LDA gives antiperovskite Mg3NSb an atomic volume of 15.8 Å3/atom. PBEsol gives TiPd5Si4 (#123) an atomic volume of 14.1 Å3/atom. r2SCAN gives ScPt6Cu (#123) an atomic volume of 15.1 Å3/atom. HSE06 predicts that LaCuO3 (#167) has an atomic volume of 11.4 Å3/atom. Experimentally, LaCuO3 (R-3c) has a volume of 11.54 Å³/atom (diffraction). HISS gives MnCo4 (I4/m) (remark: doubtful: it relaxed to a cell whose proportions differ from the given one's by over 8%) an atomic volume of 12.6 Å3/atom. r2SCAN gives NbTa2W3 (#123) an atomic volume of 16.8 Å3/atom. PBEsol gives Ti2HfMoC4 (#10) an atomic volume of 10.5 Å3/atom. PBEsol predicts that gallium monoxide (#44) (-0.5% uniaxial strain along [010]) has an atomic volume of 15.3 Å3/atom. HSE06 predicts that Y3PdGa2 (#123) has an atomic volume of 22.4 Å3/atom. r2SCAN+D3(BJ) predicts that Sc2InSbTe6 (Cm) has an atomic volume of 31.3 Å3/atom. PBEsol gives anti-Ruddlesden–Popper Ca4Bi2O an atomic volume of 25.8 Å3/atom. PBEsol predicts that ZrIrPdAl (#216) has an atomic volume of 15.9 Å3/atom. r2SCAN+SOC gives stannite copper zinc tin sulfide an atomic volume of 19.8 Å3/atom. Measurements on Cu2ZnSnS4 (I-4) find a volume of 20.02 Å³/atom (293 K, diffraction). vdW-DF-cx predicts that GaAlNP (P3m1) (at 4.5 GPa) has an atomic volume of 14.9 Å3/atom. r2SCAN+D4 predicts that CdSiPBi (I212121) (+1.2% uniaxial strain along [010]) has an atomic volume of 26.4 Å3/atom. PET-MAD-S 1.6+D3(BJ) (machine-learned potential) gives InAl3P4 (#38) (at 6 GPa) an atomic volume of 20.1 Å3/atom. HSE06 predicts that orthorhombic SrCuO2 (-1% biaxial strain in the (010) plane) has an atomic volume of 14.1 Å3/atom. PBEsol predicts that MgZn2O3 (#139) (+0.75% biaxial strain in the (001) plane) has an atomic volume of 9.7 Å3/atom. r2SCAN predicts that Sr2Hf3O8 (C2/m) (at 4.5 GPa) has an atomic volume of 14.6 Å3/atom. r2SCAN-L predicts that TaSi (Pnma) has an atomic volume of 15.2 Å3/atom. r2SCAN+D3(BJ) predicts that TaPO5 (#129) has an atomic volume of 11.8 Å3/atom. Experiment gives TaPO5 (P21/c) a volume of 14.08 Å³/atom (diffraction). SevenNet-0 (machine-learned potential) gives indium(III) antimonide (#63) (remark: doubtful) an atomic volume of 30.0 Å3/atom. Measurements on InSb (F-43m) find a volume of 34.12 Å³/atom (diffraction). HSE06 gives ZrCuSi2 (#129) an atomic volume of 15.4 Å3/atom. r2SCAN predicts that Ca2GaNbO6 (#87) has an atomic volume of 11.5 Å3/atom. HSE12s gives MgZn8 (#139) an atomic volume of 16.0 Å3/atom. r2SCAN+rVV10+SOC gives Na2SrGeBr6 (#146) an atomic volume of 30.9 Å3/atom. OFR2 gives Hf2PdAg (#123) an atomic volume of 18.3 Å3/atom. non-SCC DFTB (tight binding) predicts that beta-cristobalite silicon dioxide (#122) (+1% uniaxial strain along [100]) has an atomic volume of 14.2 Å3/atom. In experiments on unstrained SiO2 (P3121), the volume is 12.58 Å³/atom (diffraction). MS-B86bl predicts that Ti2CuC (#194) has an atomic volume of 12.9 Å3/atom. HSE06 gives Cu4As (#87) (+1.2% uniaxial strain along [110]) an atomic volume of 12.9 Å3/atom. PET-MAD-S 1.6 (machine-learned potential) gives Ta6CN5 (#162) an atomic volume of 10.7 Å3/atom. optB88-vdW+U gives Cd3ZnS2Te2 (#156) (at 4.5 GPa) an atomic volume of 26.6 Å3/atom.